Simulation summary

compound, space group, theory, volume [A^3/atom], lab value
CuPdMo2, "P4/nmm, #129", r²SCAN, 14.5, -
SnSrCs2I6, "Pmn21, #31", r²SCAN, 46.8, -
Mg2CrO5H2, "Pbcm, #57", r2SCAN+rVV10, 9.1, -
GaCoGeO5, "P4/nmm, #129", r2SCAN+U, 11.6, -
RuScN, "P3, #143", r²SCAN, 12.2, -
Ta2Ge, "I4/mmm, #139", r²SCAN, 17.0, -
MgDy2S4, "I-42d, #122", r²SCAN, 20.4, -
TiNi, Cc, r²SCAN, 13.3, TiNi (P21/m): volume 13.68 Å³/atom (diffraction)
Cu2CdMnAs2O8, "C2/m, #12", r2SCAN+U, 12.1, -
Ag2VAs2, "C2/m, #12", r2SCAN+rVV10, 16.4, -
CrTbO3, "Pnma, #62", r²SCAN, 11.0, -
Ti15ScN16S8, "P3m1, #156", r²SCAN, 12.2, -